First-principles data

Task: estimate the B3LYP result for MgZn2O3 (I-4m2) (+1.5% uniaxial strain along [001]).
Answer: theoretical lowest direct band-gap energy E_dir 3.566 eV
Experiment gives MgZn2O3 (alloy, P63mc) a band gap of 3.99 eV (film, optical transmission).

Q: What does LDA give for rock-salt strontium telluride?
A: The theoretical lowest direct band-gap energy E_dir is 2.474 eV.
In experiments on it, the smallest direct gap is 3.6 eV (optical spectroscopy).

Q: What does PBE give for wurtzite GaN (P63mc) (-2% uniaxial strain along [0001])?
A: The theoretical lowest direct band-gap energy E_dir is 1.792 eV.
Experiment gives unstrained GaN (2H, P63mc) a band gap of 3.39 eV (300 K).

Task: estimate the GW (G0W0 from PBE) result for BeCdSSe (P3m1).
Answer: theoretical lowest direct band-gap energy E_dir 2.060 eV

Task: estimate the PBE0 result for zinc-blende gallium arsenide ((001) in-plane biaxial strain of +1.5%).
Answer: theoretical lowest direct band-gap energy E_dir 1.804 eV
Experiment gives unstrained GaAs (F-43m) a band gap of 1.35 eV (direct).

Task: estimate the HSE06 result for zinc-blende CdS (F-43m) (at 6 GPa).
Answer: theoretical lowest direct band-gap energy E_dir 2.059 eV
Measurements on CdS (sphalerite, F-43m) at ambient pressure find a band gap of 2.4 eV.

Q: What does GLLB-SC give for zinc-blende ZnSe (F-43m) (at 1.5 GPa)?
A: The theoretical lowest direct band-gap energy E_dir is 2.479 eV.
Experiment gives ZnSe (F-43m) at ambient pressure a band gap of 2.67 eV (300 K, direct).

Task: estimate the mBJ result for antifluorite lithium telluride (uniaxial strain ε = +1.2% along [111]).
Answer: theoretical lowest direct band-gap energy E_dir 4.299 eV

Task: estimate the PBE+D4 result for MgO (Fm-3m).
Answer: theoretical lowest direct band-gap energy E_dir 4.298 eV
In experiments on it, the band gap is 8.0 eV (rock-salt, approximate value).

Task: estimate the PBE0@PBE result for rock-salt potassium fluoride ((001) in-plane biaxial strain of -1%).
Answer: theoretical lowest direct band-gap energy E_dir 9.247 eV
In the lab, unstrained KF (Fm-3m) shows a band gap of 10.8 eV.

Q: What does rVV10 give for LiBePS4 (I-4)?
A: The theoretical lowest direct band-gap energy E_dir is 2.928 eV.

Task: estimate the MS2 result for Be2C (beryllium carbide) (Fm-3m) ((001) in-plane biaxial strain of -3%).
Answer: theoretical lowest direct band-gap energy E_dir 4.522 eV